Calculated properties

compound  space group  method  volume [Å³ per atom]  experimental value
KLi3TiS4  P-43m  r²SCAN+rVV10  25  -
LuRu3B2  P6/mmm  DFT-r2SCAN  13  volume 12.88 Å³/atom (diffraction)
IrTe$_6$Br$_3$  R$\bar{3}$c, #167  r²SCAN+D4  31  -
LuAlO3  P63/mmc  DFT-r2SCAN  11  -